Computed values

Task: estimate the PET-OMat-S (machine-learned potential) result for Nb6Co7 μ phase (-2% [0001] uniaxial strain).
Answer: atomic volume 13.6 Å³/atom

Q: What does r2SCAN+D3(BJ) give for C8O4Te2 [Pca21, orthorhombic]?
A: The atomic volume is 16.1 Å³/atom.

Task: estimate the HSE06+D3(BJ) result for C8H6Te2 [P21/c, monoclinic].
Answer: atomic volume 13.0 Å³/atom

Q: What does MACE-MPA-0 (machine-learned potential) give for Ti2SiCrC4 [P3m1]?
A: The atomic volume is 11.8 Å³/atom.

Q: What does AM05 give for MgInF5 [Immm]?
A: The atomic volume is 14.1 Å³/atom.

Q: What does DFT-PBEsol give for Al5N3PBi [R3m, rhombohedral]?
A: The atomic volume is 15.2 Å³/atom.

Q: What does PET-MAD-S 1.6 (machine-learned potential) give for Ba7Sc3N2 [I4/mmm, tetragonal]?
A: The atomic volume is 40.6 Å³/atom.

Q: What does SCAN+rVV10 give for AlB4N3As2 [R3m, rhombohedral]?
A: The atomic volume is 10.0 Å³/atom.

Q: What does DFT-r2SCAN give for face-centered cubic gold (biaxially strained by +1.5% in the (111) plane)?
A: The atomic volume is 17.7 Å³/atom.
Measurements on unstrained Au (Fm-3m) find a volume of 16.88 Å³/atom (293 K, diffraction).

Q: What does PBEsol+D3 give for C20H10N2 [P-1, triclinic] (at 6 GPa)?
A: The atomic volume is 7.8 Å³/atom.
Experimentally, C20H10N2 (P-1) at ambient pressure has a volume of 10.24 Å³/atom (100 K, diffraction).

Task: estimate the PET-MAD-S 1.6 (machine-learned potential) result for MgAu5Ag2 [I4/mmm, tetragonal].
Answer: atomic volume 17.6 Å³/atom

Q: What does DFT-PBEsol give for GdAgOSe [P4/nmm] (+4.5% biaxial strain in the (001) plane)?
A: The atomic volume is 18.5 Å³/atom.

Q: What does DFT-r2SCAN give for Pb4TaNbO9 [P3c1]?
A: The atomic volume is 16.7 Å³/atom.

Q: What does DFT-r2SCAN give for Sr2HgGe [P4/mmm, tetragonal] (P4/mmm ordering, 33% unlike pairs)?
A: The atomic volume is 29.8 Å³/atom.

Task: estimate the PET-MAD-S 1.6 (machine-learned potential) result for TaW3Cu2 [Cmmm, orthorhombic] (+3% [010] uniaxial strain).
Answer: atomic volume 15.2 Å³/atom

Task: estimate the MACE-MPA-0 (machine-learned potential) result for Cu2ZnSnS3Se [Cc, monoclinic].
Answer: atomic volume 21.2 Å³/atom

Task: estimate the DFT-PBEsol result for ZnCdHg4S2Se4 [Cm, monoclinic].
Answer: atomic volume 26.4 Å³/atom

Task: estimate the MACE-MPA-0 (machine-learned potential) result for ordered Cd0.4Hg0.4Zn0.2Te [I-4m2, tetragonal].
Answer: atomic volume 35.4 Å³/atom

Task: estimate the DFT-r2SCAN result for Be2GeSiAs4 [I-4].
Answer: atomic volume 19.4 Å³/atom

Q: What does r2SCAN+D3(BJ) give for SO3 [P-421c] (at 3 GPa)?
A: The atomic volume is 11.6 Å³/atom.
As measured, SO3 (Pna21) at ambient pressure has a volume of 14.34 Å³/atom (diffraction).

Q: What does sX-LDA give for Li2ZnSn [F-43m]?
A: The atomic volume is 16.8 Å³/atom.
Experiment gives Li2ZnSn (Fm-3m) a volume of 18.38 Å³/atom (diffraction).

Task: estimate the DFT-HSE06 result for Cs3KRb2O6 [Imm2, orthorhombic] (biaxially strained by -1.2% in the (001) plane).
Answer: atomic volume 24.0 Å³/atom

Task: estimate the rVV10 result for ZrSnPtSe3Te3 [Cm, monoclinic] (biaxially strained by +2.4% in the (100) plane).
Answer: atomic volume 28.1 Å³/atom

Q: What does DFT-r2SCAN give for Cd2LaAuTe4 [P2/m, monoclinic]?
A: The atomic volume is 29.9 Å³/atom.